Computed values

Mg6SeTe5 (space group R3), (10-10) biaxial strain, ε = +1% by HSE06 -> computed lowest direct bandgap 3.050 eV, total energy per atom referenced to zero strain 1.192 meV per atom, average in-plane stress (σ_xx + σ_yy)/2 (tensile > 0) 0.596 GPa
BAs (space group R-3m) by LDA -> computed lowest direct bandgap 1.916 eV [experiment: BAs (F-43m): smallest direct gap 4.12 eV (298 K, ellipsometry)]
Ga3Al3P4As2 (space group Pmm2) by vdW-DF-C09 -> computed lowest direct bandgap 1.364 eV
RbLiH2Cl4 (space group I422) by DD-RSH-CAM+SOC -> computed lowest direct bandgap 8.108 eV
Ti2Sn3S7Se3 (space group P3m1) by PBE0-1/3+SOC -> computed lowest direct bandgap 1.964 eV
strontium lead fluoride SrPbF6 (space group Fm-3m), fixed SrThF6 cell by HSE06 -> computed lowest direct bandgap 5.577 eV
aluminum gallium phosphide Al2GaP3 (space group R3) by OFR2 -> computed lowest direct bandgap 2.034 eV
TeS2 (space group C2), +3.6% biaxial strain in the (100) plane, other dimensions held by GW (G0W0 from r2SCAN) -> computed lowest direct bandgap 1.971 eV
Al3P2As (space group P63mc), fixed Ga3P2As cell by r2SCAN+D3(BJ) -> computed lowest direct bandgap 2.587 eV
Sb2S3 (space group Fdd2) by HSE06 -> computed lowest direct bandgap 2.402 eV [experiment: Sb2S3 (Pnma): smallest direct gap 1.72 eV (single crystal, direct, optical absorption)]
cerium tin oxide CeSnO4 (space group P4/mmm), biaxially strained by -4.5% in the (001) plane, cell otherwise fixed by HISS -> computed lowest direct bandgap 3.361 eV, total energy per atom referenced to zero strain 97.45 meV per atom, average in-plane stress (σ_xx + σ_yy)/2 (tensile > 0) -32.51 GPa
calcium zinc phosphide CaZnP (space group C2/m), uniaxial [010] strain of +3%, laterally clamped by r2SCAN+rVV10 -> computed lowest direct bandgap 0.996 eV
SiP (space group C2/m), +3% strain applied along the [010] axis by LDA -> computed lowest direct bandgap 0.704 eV [experiment: unstrained SiP (Cmc21): band gap 1.71 eV]
strontium calcium lead telluride Sr2CaPbTe4 (space group P2/m), +0.5% strain applied along the [001] axis by WC -> computed lowest direct bandgap 2.016 eV
MgSc2SeSTe2 (space group P1) by PBEsol -> computed lowest direct bandgap 1.656 eV
ZnPbSn2P3Sb (space group P1) by BEEF-vdW (remark: doubtful: the gap is so narrow that the bands may be crossed or inverted) -> computed lowest direct bandgap 0.593 eV